Simulation summary

At the r²SCAN level, MoN3Ti2Zr6 (C2/m) shows a formation enthalpy of -0.96 eV/atom. At the GGA-PBEsol level, Cl4CsK3 (Cmmm) (ε_biax = +4.5% in the (010) plane) shows a volume per atom of 35.8 Å³/atom. At the HSE06 level, GeO6Se2 (P21/c) (ε_biax = -1% in the (100) plane) shows a calculated direct band gap of 5.896 eV. As measured, unstrained GeO6Se2 (P21/c) has a band gap of 5.27 eV (powder, optical diffuse reflectance). At the rMS-RPBEl level, Ca3InO (Pm-3m) (at p = 6 GPa) shows a calculated band gap of 0.00 eV. At the r²SCAN level, AgIrS2 (P-3m1) (lattice fixed to that of NaIrS2) (remark: without LO-TO splitting) shows a highest optical phonon frequency at Γ of 327 1/cm. At the MACE-MPA-0 (machine-learned potential) level, CuFe (Cmmm) (remark: without LO-TO splitting) shows a highest optical phonon frequency at Γ of 224 1/cm. At the PET-OMAD-S (machine-learned potential) level, BaSrHf2O6 (R3) (+1.5% shear strain between [0001] and [11-20]) shows a ΔE vs. the undeformed cell of 0.534 meV per atom and a shearing stress of 0.734 GPa. According to HSE06, Ir3Li (P4/mmm) has a calculated band gap of 0.00 eV.